Task: estimate the HSEsol result for SrBePH in P3m1, #156.
Answer: computed E_gap 1.96 eV

Q: What does rev-vdW-DF2 give for TiGeO₄ in I4̄m2, #119 (ε_biax = +1.2% in the (001) plane) (remark: doubtful)?
A: The directionally averaged hole effective mass (harmonic mean) is 1.876 mₑ.

Q: What does r2SCAN meta-GGA give for Cs₂VI₃F in Immm, #71 (uniaxial strain ε = +1% along [010])?
A: The maximum spin magnetic moment on a single atom is 2.457 μ_B, the elastic strain energy is 0.430 meV/atom and the σ_uniaxial (tensile > 0) is 0.366 GPa.

Q: What does DFT-LDA give for Cu3AgBr4 in P-43m?
A: The formation energy from the elements is -0.39 eV per atom.

Task: estimate the DFT (PBEsol) result for Ti₅VC₃ in P31m, #157.
Answer: formation energy from the elements -0.63 eV per atom

Task: estimate the HSE06 hybrid DFT result for Lu4Al3N7 in R3m.
Answer: effective mass of electrons 0.32 mₑ

Task: estimate the optB88-vdW result for Li2TlSbBr6 in R-3.
Answer: bulk modulus B 15 GPa

Q: What does DFT (PBEsol) give for β-tellurium trioxide?
A: The average volume per atom is 11.7 Å³ per atom.
As measured, it has a volume of 11.35 Å³/atom (diffraction).

Task: estimate the r2SCAN meta-GGA result for tungsten dioxide (WO₂) in Fm3̄m, #225 (ε_biax = -1% in the (001) plane).
Answer: lowest zone-center optical phonon frequency (negative if imaginary) -224.0 cm-1

Q: What does DFT-LDA give for Ca₂AlBiO₆ in R3, #146?
A: The effective mass of electrons is 0.53 mₑ.

Task: estimate the DFT (PBEsol) result for ordered Rb₀.₅K₀.₅Br in R3̄m, #166.
Answer: formation energy from the elements -1.85 eV per atom

Task: estimate the r2SCAN+rVV10 result for SnTeH₂ in R3̄m, #166.
Answer: lowest zone-center optical phonon frequency (negative if imaginary) -435.3 cm-1